Compound, Symmetry, System, observed, Functional, Result
KNaBi2Te4, R-3m, -, -, r²SCAN+rVV10, bulk modulus 31 GPa
CaCuMg14O16, Pmmm, -, -, r²SCAN+U+rVV10, average volume per atom 9.6 Å³ per atom
Zr3Ru3SiP2, P-62m, -, -, r²SCAN, magnetization M 0.00 μ_B/atom
Al3(NH)(NH2)N2, P21, nitrogen vacancy (V_N), -, the study of a defect in HSE06 (on r²SCAN+rVV10's structures), "donor ionisation energy E_C − E_D calculated with HSE06 1.42 eV; HSE06 acceptor ionisation energy of the defect, measured from the top of the valence band 3.48 eV; HSE06 energy separation between the deepest anion vacancy level and the nearer band edge 1.42 eV"
MnAl2Si, P63/mmc, (10-10)-oriented surface, -, r²SCAN, r²SCAN adsorption energy of H -0.22 eV; r²SCAN adsorption energy of N -0.82 eV; r²SCAN adsorption energy difference ΔE_H* − ΔE_N* 0.60 eV
Sc2Te3, P-31c, -, "Sc2Te3 (Fddd): volume 29.41 Å³/atom (298 K, diffraction)", r²SCAN, average volume per atom 30.6 Å³ per atom
Na2MgPd2, I4/mmm, -, -, r²SCAN, average volume per atom 20.2 Å³ per atom
SrIrSi4, Pmma, -, -, GGA-PBEsol, mass per unit volume 6.14 g cm⁻³; decomposition energy ΔE_d (compound minus competing phases) 245 meV/atom; DOS at the Fermi level 0.37 per eV per atom
Y20Hf9N32, R32, -, -, HSE, E_form -1.75 eV atom⁻¹
ZrIn2, I41/amd, (114) surface, -, r²SCAN, E_vac − E_F 4.15 eV
Pr3Fe2Sb6, P2/c, -, -, r²SCAN, mass per unit volume 7.16 g cm⁻³; decomposition energy ΔE_d (compound minus competing phases) 45 meV/atom; DOS at the Fermi level 0.30 per eV per atom
double perovskite strontium yttrium tantalate, -, -, -, r²SCAN, clamped-ion dielectric permittivity ε(∞) 4.04; lowest optical phonon frequency at Γ 87 cm⁻¹; highest zone-centre vibrational frequency including the LO shift 800 cm⁻¹